First-principles data

When ordered Ba₀.₅Sr₀.₂₅Ca₀.₂₅O (space group P2/m, monoclinic) (+1.8% [100]/[010] shear strain) is calculated with hybrid DFT (HSE06), the theoretical direct gap Eg,dir is 3.609 eV.
We ran hybrid DFT (HSE06) on B2PAs (space group P-4m2) (-1.2% uniaxial strain along [100]) and found that its theoretical direct gap Eg,dir is 1.936 eV.
When BaMg₂As₂O₈ (space group R-3, rhombohedral) is calculated with DD-RSH-CAM+SOC, the theoretical direct gap Eg,dir is 8.101 eV.
When ordered In₀.₇₅Al₀.₂₅P (space group I-42m, tetragonal) (lattice fixed to that of In₃AlAs₄) is calculated with B3LYP, the theoretical direct gap Eg,dir is 1.625 eV. In experiments on In0.75Al0.25P (alloy, P63mc), the band gap is 2.05 eV (nanostructure, 300 K, cathodoluminescence).
When CF-type CaAl₂O₄ is calculated with DD-r2SCANH, the theoretical direct gap Eg,dir is 8.426 eV.
We ran hybrid DFT (HSE06) on Cu₃VSe₃Te (space group R3m, rhombohedral) (lattice fixed to that of Cu₃VS₃Te) and found that its theoretical direct gap Eg,dir is 1.810 eV.
When BaCu₂S₂ (space group I4₁/amd, tetragonal) is calculated with DD-r2SCANH, the theoretical direct gap Eg,dir is 3.137 eV. Measurements on BaCu2S2 (α, Pnma) find a band gap of 2.3 eV.
We ran DFT (r2SCAN) on SrTlAlTeSe₃ (space group Aem2, orthorhombic) and found that its theoretical direct gap Eg,dir is 0.717 eV.